Computed values

| Crystal | Space group | Case | Functional | Remark | Result | experimental value |
|---|---|---|---|---|---|---|
| orthorhombic Sn2FeTi5 | Amm2 | at 15 GPa | r²SCAN | - | density of states within about 0.2 eV of the Fermi level 0.843 states/eV per atom; spin polarisation near the Fermi level 16.25 %; largest spin moment on one atom 2.130 μB | - |
| TiHfS2Se2 | - | 2D sheet, in-plane strain: -1.6%, biaxial | PET-OMat-S (machine-learned potential) | - | energy relative to the unstrained cell 4.960 meV/atom; mean in-plane stress, positive in tension -1.381 N/m | - |
| rhombohedral BiAlSc2O6 | R3 | - | SevenNet-0 (machine-learned potential) | - | elastic constant C44 61.90 GPa; Poisson's ratio (Hill average) 0.324; longitudinal speed of sound in a polycrystal 6.362 km/s; transverse speed of sound in a polycrystal 3.249 km/s; elastic Debye temperature 471.5 K | - |
| orthorhombic Ru3PbO8 | Cmmm | - | LDA | - | density of states within about 0.4 eV of the Fermi level 0.566 states/eV per atom | - |
| rhombohedral MgSiPAs | R3m | - | PBE+SOC | - | density of states within about 0.2 eV of the Fermi level 0.366 states/eV per atom; mean Fermi velocity 3.441 10⁵ m/s | - |
| orthorhombic Cd7S3Se2Te2 | Imm2 | - | Stillinger-Weber (force field) | - | volume 28.0 Å³/atom | - |
| antiperovskite PbLa3C | - | - | PBE | - | bulk modulus 60 GPa | - |
| orthorhombic ZrHf3O8 | Cmmm | - | optB88-vdW | - | volume 10.8 Å³/atom | - |
| rhombohedral Zn5S3Te2 | R3m | - | PET-MAD-S 1.6 (machine-learned potential) | - | lowest optical phonon at the zone centre (negative if imaginary) 36.32 cm⁻¹ | - |
| cubic TiZr3O8 | Pm-3m | - | SevenNet-l3i5 (machine-learned potential) | - | volume 10.9 Å³/atom | - |
| hexagonal Ru3Mo | P-6m2 | [11-20] axis strained uniaxially by +3% | PBE | - | computed band gap 0.00 eV | - |
| rhombohedral Fe4GeSi3 | R3 | - | MACE-MPA-0 (machine-learned potential) | - | lowest optical phonon at the zone centre (negative if imaginary) 155.7 cm⁻¹ | - |
| hexagonal In2ZnGd2Li | P-6m2 | - | PET-OMat-S (machine-learned potential) | - | volume 23.9 Å³/atom | - |
| tetragonal RuCaO2Se | P4/mmm | at 15 GPa | PBE | doubtful | spin polarisation near the Fermi level 11.72 %; largest spin moment on one atom 0.265 μB | - |
| rhombohedral Ti2AlCuO6 | R3 | [1-100] axis strained uniaxially by -1% | PBE | - | lattice constant a 5.022 Å; lattice constant c 13.66 Å; density 4.679 g/cm³; mean distance to the nearest neighbour 1.905 Å; shortest distance from Al to its first shell of neighbours 1.904 Å; longest distance from Al to its first shell of neighbours 2.000 Å | - |
| orthorhombic ZrHfS4 | Pmmn | - | HSE06@PBE | - | computed band gap 1.73 eV | - |
| hexagonal Li5Ca | P6/mmm | - | SevenNet-0 (machine-learned potential) | - | lowest optical phonon at the zone centre (negative if imaginary) 90.20 cm⁻¹ | - |
| Sn2SSe | - | 2D sheet | r²SCAN | doubtful: the k-points may have missed a band edge, or a crossing of bands | computed smallest direct gap 1.354 eV | - |
| MnFeC2O6 | R-3 | -1.5% biaxial strain in the (0001) plane | PBE | - | volume 10.1 Å³/atom | - |
| trigonal SiZrSnS6 | P3m1 | - | rev-vdW-DF2 | - | density of states within about 0.2 eV of the Fermi level 0.332 states/eV per atom | - |
| ZnGeHf2P4 | I-4 | - | PBE | - | volume 23.7 Å³/atom | - |
| rhombohedral Ag2AlBZrO6 | R3m | - | PBE | doubtful | mean electronic relative permittivity 4.524; long-wavelength refractive index (mean over directions) 2.127 | - |
| tetragonal Ga2Zr3 | P4/mbm | - | PET-OMat-S (machine-learned potential) | - | volume 20.1 Å³/atom | volume 19.94 Å³/atom (diffraction) |
| bixbyite indium oxide | - | - | r²SCAN | doubtful: it includes the strain energy of another functional's geometry | formation energy -1.87 eV/atom | formation enthalpy -926 kJ/mol (bixbyite) |